Gd4Ir3Ge8 (Pmm2) by PBE+U => net moment 0.01 μB/atom
Pt₂NiAg₂Cu₇ (Pmm2), -1% equibiaxial strain in (001) by DFT-LDA => volume 12.3 Å³/atom
KF (Fm-3m), at 2.5 GPa by rSCAN => mean electron mass 0.53 m_e
B2 W₀.₅Mo₀.₅ (Pm3̄m) by r2SCAN meta-GGA => density of states within about 0.2 eV of the Fermi level 0.486 states/eV per atom, shear modulus (Hill average) 144.0 GPa, Young's modulus (Hill average) 372.0 GPa, energy relative to the Cmme structure -17.13 meV/atom, Poisson's ratio (Hill average) 0.292, longitudinal speed of sound in a polycrystal 5.776 km/s
ordered In₀.₆Ga₀.₂Al₀.₂Sb (Cm) by DFT (PBE) => energy of formation -0.13 eV/atom
RuIr (P4/mmm), sheared by +0.75% between the [001] and [110] axes by DFT (PBEsol) => density of states within about 0.2 eV of the Fermi level 0.884 states/eV per atom, mean Fermi velocity 6.941 10⁵ m/s, energy relative to the unstrained cell 0.742 meV/atom, shear stress 2.284 GPa
WNb2C3 (P-3m1), -1% biaxial strain in the (0001) plane by PET-OMAD-S (machine-learned potential) => volume 10.7 Å³/atom
beta-Y2Si2O7 (C2/m), +1.6% biaxial strain in the (100) plane by MACE-MPA-0+D3(BJ) (machine-learned potential) => volume 13.5 Å³/atom; vs measured: unstrained Y2Si2O7 (C2/m): volume = 12.92 Å³/atom (280 K, diffraction)
stephanite (Ag₅SbS₄) by DFT (PBEsol) => lattice constant a 7.689 Å, lattice constant b 12.13 Å, lattice constant c 8.560 Å, density 6.565 g/cm³, mean distance to the nearest neighbour 2.474 Å, shortest distance from S to its first shell of neighbours 2.448 Å; vs measured: a = 7.833, b = 12.458, c = 8.527 Å (single crystal, 293 K, single-crystal X-ray diffraction, on the paper's own axes), density = 6.173 g/cm³ (stephanite, synthetic crystals, specific gravity)
Sc₂BiAlO₆ (P6̄m2) by PBE0 => calculated band gap 3.52 eV
ordered Hf₀.₅Ti₀.₅N (P4/mmm), +3% equibiaxial strain in (001) by vdW-DF-cx => volume 11.1 Å³/atom
GeSiN₂O (Cm), -0.75% equibiaxial strain in (001) by DFT (PBE) => longest distance from O to its first shell of neighbours 1.774 Å, strain normal to the (001) plane 0.200 %